Calculations on thortveitite-type Sc2Si2O7 with DD-r2SCANH yield a calculated direct band gap of 8.317 eV. With r2SCAN+D3(BJ), we obtain for ZrTiSe2S4 (Pm) a directional harmonic mean hole mass ⟨1/mh*⟩⁻¹ of 0.501 m_0, a largest normal-mode wavenumber at the simulation cell's Brillouin-zone center of 572.1 cm^-1 and a mixing enthalpy with respect to Pm ZrTiS6 and Pm ZrTiSe6 of 19.13 meV per atom. With DFT-PBEsol, we obtain for MgSnP2O8 (C2/m) (-0.5% biaxial strain in the (100) plane) a mean atomic volume of 11.4 Å³/atom. Calculations on Rb4AuI2Cl (P2/m) with DFT-PBEsol (remark: without LO-TO splitting) yield a top zone-centre optical mode of 98 cm^-1. With r2SCAN+rVV10, we obtain for Ni3Si2 (nickel silicide) (R-3m) a mean atomic volume of 11.9 Å³/atom. Calculations on Pb4SnTe5 (lead tin telluride) (R-3m) (-3% biaxial strain in the (0001) plane, other dimensions held) with MACE-MPA-0 (machine-learned potential) (remark: without LO-TO splitting) yield a top zone-centre optical mode of 147 cm^-1. Calculations on Zn4Pt2GaSi (zinc platinum gallium silicide) (P-6m2) with DFT (r2SCAN) yield a N(E) within ~0.2 eV of EF of 0.145 states/eV per atom. With hybrid DFT (HSE06), we obtain for Mg2Cd3Te5 (magnesium cadmium telluride) (I-4m2) (+0.8% uniaxial strain along [100]) a calculated direct band gap of 2.114 eV. Experimentally, Cd0.6Mg0.4Te (alloy, F-43m) has a band gap of 2.35 eV (film, 5 K). Calculations on the Ti-Mo-Ru compound Ti3MoRu2 (P4/mmm) with TM yield a N(E) within ~0.2 eV of EF of 0.663 states/eV per atom. Calculations on AlBr2I (P-1) (at 2 GPa) with r2SCAN+D3(BJ) (remark: without LO-TO splitting) yield a top zone-centre optical mode of 466 cm^-1. With DFT-PBEsol, we obtain for TiSe (titanium selenide) (P63/mmc) (+0.5% uniaxial strain along [0001]) a mean atomic volume of 16.5 Å³/atom. Experimentally, unstrained TiSe (P63/mmc) has a volume of 17.06 Å³/atom (diffraction). Calculations on YAsO2S (P3m1) with RS-DDH yield a calculated direct band gap of 3.388 eV. Calculations on the Ta-Nb-Co-Cu compound TaNbCo3Cu (R3m) (+3% biaxial strain in the (0001) plane) with DFT (r2SCAN) yield a N(E) within ~0.2 eV of EF of 1.001 states/eV per atom, an E(ε) − E(0) of 29.23 meV per atom and a mean biaxial stress (tension positive) of 11.84 GPa. With optB88-vdW, we obtain for the Rh-Zn-In compound Rh2ZnIn (P4/mmm) a mean atomic volume of 15.3 Å³/atom. With DFT (LDA), we obtain for Zr2N2O (C2/m) (remark: doubtful: it includes the strain energy of another functional's geometry) a ΔHf of -2.46 eV per atom. Calculations on Ni2PtTe6 (R-3) with PBEsol+DMFT yield a max. long-lived d moment (PM state) of 0.086 Bohr magnetons, a maximum instantaneous local moment of a d shell of 1.002 Bohr magnetons and a quasiparticle mass renormalisation of 1.126. Calculations on Pb2CoZnO2Se2 (P3m1) with DFT-PBEsol (remark: not the ground state) yield a Voigt–Reuss–Hill shear modulus of 21.68 GPa, a polycrystalline Young's modulus (Hill) of 58.54 GPa, an elastic stiffness coefficient c11 of 91.70 GPa, an elastic stiffness coefficient c12 of 48.59 GPa, an elastic stiffness coefficient c13 of 53.53 GPa and an elastic stiffness coefficient c33 of 91.49 GPa. With DFT-PBEsol, we obtain for Ni9InSb2 (P-3m1) a lowest zone-centre optic mode frequency (negative when imaginary) of 97.86 cm^-1. With mTASK, we obtain for AgInGa4S4Se4 (P-42m) a calculated band gap of 1.70 eV. With HSE12s, we obtain for BaIrSiO6 (P312) a lowest zone-centre optic mode frequency (negative when imaginary) of 89.85 cm^-1. Calculations on YTaC2 (yttrium tantalum carbide) (R-3m) with DFT-PBEsol yield an elastic stiffness coefficient c13 of 128.6 GPa, an elastic stiffness coefficient c33 of 433.0 GPa, an elastic stiffness coefficient c44 of 172.0 GPa, a Drude plasma energy ħω_p averaged over directions of 3.271 eV, an ab-plane unscreened plasma frequency of 3.197 eV and a Drude plasma frequency for light polarized along c of 3.414 eV. Calculations on ScCdNi4 (F-43m) with DFT (r2SCAN) (remark: without LO-TO splitting) yield a top zone-centre optical mode of 344 cm^-1. Calculations on MgCdZn2O4 (magnesium cadmium zinc oxide) (I-4m2) with PBEsol+D3(BJ) (remark: doubtful: the gap is so narrow that the bands may be inverted) yield a conduction-band effective mass of 0.19 m_0. Calculations on Mg2Sb2S4BrCl (Cm) with SCAN yield a mean atomic volume of 23.0 Å³/atom. Calculations on VTi2SiC4 (P3m1) (-1% uniaxial strain along [11-20]) with HSE12s yield a mean atomic volume of 11.7 Å³/atom. Calculations on GaB2P2Sb (P3m1) with PET-OMat-S (machine-learned potential) yield a lowest zone-centre optic mode frequency (negative when imaginary) of 83.09 cm^-1. Calculations on AgSn2 (Fm-3m) (+0.8% biaxial strain in the (111) plane) with hybrid DFT (HSE06) yield an E(ε) − E(0) of 0.194 meV per atom and a mean biaxial stress (tension positive) of 0.148 GPa. Calculations on the Ti-Al compound TiAl2 (P63/mmc) (on the lattice of ScAl2) with DFT (r2SCAN) (remark: doubtful) yield a 300 K lattice-scattering resistivity in the basal plane of 58.19 uOhm cm, a c-axis resistivity due to electron-phonon scattering at room temperature of 37.73 uOhm cm, a λ of 0.173 and a 300 K electron mean free path of 9.622 nm. With HSE12s, we obtain for Zn3CoN (zinc cobalt nitride) (P4/mmm) a magnetization M of 0.44 μ_B/atom. Calculations on B2Al2P3Sb (R3m) with hybrid DFT (HSE06) yield a lowest zone-centre optic mode frequency (negative when imaginary) of 34.87 cm^-1. With EAM (force field), we obtain for Zr3TaNi2 (Fmm2) a mean atomic volume of 17.1 Å³/atom. With DFT-PBEsol, we obtain for Zn5S2SeTe2 (Cm) a bulk modulus of 62 GPa.